Computed values

Compound; Symmetry; Case; Functional; Remark; WF [eV]; experiment
InGaN2; #166; (11-20) surface, 4.7 Å thick layer; DFT-PBEsol; doubtful; 4.66; -
niobium diselenide (NbSe2); #194; freestanding sheet, 2 monolayers; DFT (LDA); -; 5.83; NbSe2 (P63/mmc): work function = 5.9 eV
LaBi3; -; (111) film, about 9 Å thick, with Pb for the outermost Bi; DFT-PBE; -; 3.49; -
PtPdGeSi; #31; (100) surface, 7.2 Å thick layer; DFT (LDA); -; 4.95; -
α-aluminum; -; (001) surface, 4.0 Å thick layer; DFT (LDA); doubtful: the result may have an error that comes from the set-up or the analysis; 4.48; work function = 4.41 eV (fcc, (001) face)
titanium(II) sulfide (TiS); #187; (11-20) surface, 8.2 Å thick layer; r2SCAN+rVV10; -; 3.73; -
Fe2SSe; P4mm; sheet, 1 layer; DFT-PBE; doubtful; 4.33; -
HfZrCu; #107; (100) surface, 6.3 Å thick layer; DFT-PBEsol; -; 3.89; -
MnNiP2S6; #5; freestanding sheet, 2 monolayers; rev-vdW-DF2; -; 5.37; -
MnZnTe2; #58; (001) surface, 8.3 Å thick layer; DFT (LDA); -; 4.86; -
HfFeSi; Pnma; (010) surface, 5.9 Å film; DFT-PBE; doubtful; 4.15; -
D022 tantalum trialuminide; #139; (100) surface, 3.8 Å thick layer; DFT (r2SCAN); -; 4.41; TaAl3 (phase not stated): work function = 3 eV (1500 K, approximate)
tantalum arsenide (TaAs); #109; (100) surface, 5.2 Å thick layer; DFT-PBE; -; 4.65; -
HfTiSi4; #38; (010) surface, 3.6 Å thick layer; PW91; -; 4.51; -
cadmium tin arsenide (CdSnAs2); #166; (11-20) surface, 8.0 Å thick layer; DFT (LDA); -; 4.92; -
TiTaN; #65; (100) surface, 14.0 Å thick layer; DFT-PBE; -; 3.47; -
Mg3Au; #194; (0001) surface, 17.2 Å thick layer; DFT (LDA); -; 3.45; -
rutile vanadium dioxide; -; (100) surface, 9.1 Å thick layer; DFT-PBE; -; 5.65; VO2 (P21/c): work function = 4.81 eV
Mn2Al5; P4/mbm; (100) surface, 4.4 Å film; DFT-PBE; -; 4.14; -
B2 IrAl; -; (110) surface, 6.3 Å thick layer; DFT-PBE; -; 4.89; -
Pd2Au3Ag; #12; (010) surface, 12.8 Å thick layer; r2SCAN+rVV10; -; 4.88; -
iron (Fe); #225; (001) surface, 13.6 Å thick layer; DFT-PBEsol; doubtful; 5.05; Fe (Im-3m): work function = 4.4 eV ((001) face, approximate value)
TiMoN2; #164; (10-10) surface, 4.9 Å thick layer; DFT-PBEsol; -; 4.38; -
eta2-AlCu; -; (100) surface, 6.0 Å thick layer; revPBE; -; 4.12; -
La2PI2; #164; freestanding sheet, 1-layer; PBE+D3(BJ); -; 4.30; -
Pd4Se; #114; (001) surface, 11.3 Å thick layer; DFT (r2SCAN); -; 4.71; -
W4Mo; -; (100)-oriented film, ~13 Å slab cut parallel to the {211} planes of the cubic parent structure; DFT-PBE; -; 4.34; -
CrB-type calcium monosilicide; -; (001) surface, 7.7 Å thick layer; DFT (r2SCAN); -; 3.53; -
RuCoSi2; #4; (100) surface, 9.1 Å thick layer; DFT-PBEsol; -; 4.48; -
NbSTe; #160; freestanding sheet, 1-layer; DFT (LDA); doubtful; 5.42; -
antimony (Sb); -; (11-20)-oriented film, approximately 9 Å thick, with As on the outermost Sb sites; DFT-PBE; -; 4.63; -
TiNbRu2; #123; (110) surface, 8.7 Å thick layer; DFT-PBEsol; -; 4.55; -